## CaBaGe in No. 62
r2SCAN results
volume per atom: 33 Å^3/atom

## matlockite-type CeOCl
MACE-MPA-0 (machine-learned potential) results
volume per atom: 19 Å^3/atom
experiment: volume 19.08 Å³/atom (diffraction)

## TiZnO$_{3}$ in No. 2
HSE06 results
volume per atom: 14 Å^3/atom

## Rb$_{2}$TeBr$_{4}$I$_{2}$ in No. 87
PET-MAD-S 1.6+D3(BJ) (machine-learned potential) results
volume per atom: 37 Å^3/atom

## Ir$_{4}$LaGe$_{6}$ in No. 121
PET-OMat-S (machine-learned potential) results
volume per atom: 19 Å^3/atom

## Sn$_{3}$GaCo$_{2}$ in No. 42
BEEF-vdW results
volume per atom: 18 Å^3/atom

## Ti$_{5}$S$_{4}$ in No. 87
PET-OMAD-S (machine-learned potential) results
volume per atom: 16 Å^3/atom

## NbO$_{2}$I in No. 62
rev-vdW-DF2 results
volume per atom: 19 Å^3/atom

## CuInSTe in Cc
r2SCAN+rVV10 results
volume per atom: 25 Å^3/atom

## MoTa$_{3}$Hf$_{4}$Ge$_{4}$ in No. 6
PBEsol results
volume per atom: 18 Å^3/atom

## BaAu3Tl3 in Pmmn
r2SCAN results
volume per atom: 27 Å^3/atom

## Ti2Ga3 in P4/m
r2SCAN results
volume per atom: 15 Å^3/atom
experiment: volume 15.84 Å³/atom (diffraction)

## ordered PtIn$_{0.5}$Ga$_{1.5}$ in No. 224
r2SCAN results
volume per atom: 19 Å^3/atom

## PbSnAlNaO$_{6}$ in No. 146
HSE06 results
volume per atom: 12 Å^3/atom

## YbHg3 in P63/mmc
MACE-MPA-0 (machine-learned potential) results
volume per atom: 25 Å^3/atom

## alpha-TiO
MACE-MPA-0 (machine-learned potential) results
volume per atom: 11 Å^3/atom
experiment: volume 10.80 Å³/atom (diffraction)

## ordered Cd$_{0.4}$Hg$_{0.6}$Se$_{0.4}$Te$_{0.6}$ in No. 8
mBEEF results
volume per atom: 33 Å^3/atom

## ordered InGaTe$_{1.5}$S$_{1.5}$ in No. 8
r2SCAN+D3(BJ) results
volume per atom: 27 Å^3/atom

## MnAgSe$_{2}$ in No. 164
SevenNet-0 (machine-learned potential) results
volume per atom: 21 Å^3/atom

## ZnMg$_{2}$O$_{3}$ in No. 36
MACE-MPA-0 (machine-learned potential) results
volume per atom: 12 Å^3/atom

## Pt$_{3}$Yb in No. 221
PBEsol results
volume per atom: 16 Å^3/atom
experiment: volume 16.55 Å³/atom (diffraction)

## HfTiSnS6 in R3
rVV10 results
volume per atom: 22 Å^3/atom

## Ir2PtNiSi4 in Amm2
r2SCAN results
volume per atom: 13 Å^3/atom

## Y8InGa3O2 in Pm
r2SCAN results
volume per atom: 25 Å^3/atom